Calculated properties

Q: What does GGA-PBEsol give for Au$_{4}$BrClCs$_{6}$ (space group I4/mmm)?
A: The bulk elastic modulus is 16 GPa.

Task: estimate the HSE result for In$_{4}$K (space group I4/mmm).
Answer: mean atomic volume 30 Å³/atom

Q: What does optB88-vdW give for Ti3Hf (space group P63/mmc)?
A: The ΔH$_{f}$ is 0.0 eV per atom.

Task: estimate the PET-OMat-S (machine-learned potential) result for Br$_{6}$KNaTe (space group P312) (+0.5% uniaxial strain along [11-20]).
Answer: mean atomic volume 39 Å³/atom

Task: estimate the r²SCAN result for InO$_{4}$Ta (space group P2$_{1}$/c).
Answer: theoretical density 8.202 g/cm3, mean nearest-neighbour (NN) spacing 1.956 Å, lattice constant a 7.478 Å, b lattice parameter 5.212 Å, c lattice constant 7.615 Å and β angle of the conventional unit cell 101.0 °

Task: estimate the GGA-PBEsol result for AlGa$_{4}$N$_{6}$Y (space group P3m1).
Answer: mean atomic volume 12 Å³/atom

Task: estimate the r²SCAN+rVV10 result for S$_{4}$Se$_{2}$Sn$_{3}$ (space group C2/m) (remark: doubtful: it includes the strain energy of another functional's geometry).
Answer: ΔH$_{f}$ -0.5 eV per atom

Q: What does SevenNet-l3i5 (machine-learned potential) give for Pb2Cd2SSe3 (space group R3m)?
A: The C$_{44}$ is 23.62 GPa, the ν$_{VRH}$ is 0.340, the polycrystalline longitudinal sound velocity is 3.212 km s⁻¹, the isotropic aggregate V$_{S}$ is 1.583 km s⁻¹ and the elastic-constant Debye temperature T$_{D}$ is 178.7 K.

Q: What does DD-PBE0 give for La$_{3}$S$_{6}$Y (space group P3m1)?
A: The calculated band gap is 3.2 eV.

Task: estimate the EAM (force field) result for Au$_{5}$Ta (space group C2/m) (+1.5% biaxial strain in the (001) plane) (remark: doubtful: it relaxed to a cell whose proportions differ from the given one's by over 8%; without LO-TO splitting).
Answer: top zone-centre optical mode 124 cm⁻¹

Task: estimate the r²SCAN result for Ba$_{2}$FeLi (space group R3m).
Answer: mean atomic volume 41 Å³/atom

Q: What does HSE give for HfY$_{4}$Zn$_{6}$Zr (space group C2/m)?
A: The density of states N(E) averaged over approximately E$_{F}$ ± 0.4 eV is 0.656 states/eV per atom.

Task: estimate the r²SCAN result for Lu$_{2}$O$_{4}$Sr (space group Fd$\bar{3}$m).
Answer: ΔH$_{f}$ -3.6 eV per atom

Q: What does r²SCAN give for Ir (space group I4/mmm)?
A: The mean atomic volume is 15 Å³/atom.
Measurements on Ir (Fm-3m) find a volume of 14.15 Å³/atom (diffraction).

Task: estimate the HISS result for Ag$_{2}$BaMgSr$_{2}$ (space group I4mm).
Answer: density of states N(E) averaged over approximately E$_{F}$ ± 0.4 eV 0.726 states/eV per atom and excess enthalpy over a mechanical mixture of P4/mmm Ba$_{3}$MgAg$_{2}$ and P4/mmm Sr$_{3}$MgAg$_{2}$ 3.935 meV atom⁻¹

Task: estimate the rev-vdW-DF2 result for orthorhombic SiS2 (space group Ibam) (-1.5% uniaxial strain along [100], other dimensions held) (remark: doubtful: it relaxed to a cell whose proportions differ from the given one's by over 8%).
Answer: total energy per atom referenced to zero strain 0.439 meV atom⁻¹ and uniaxial stress (tension positive) -0.270 GPa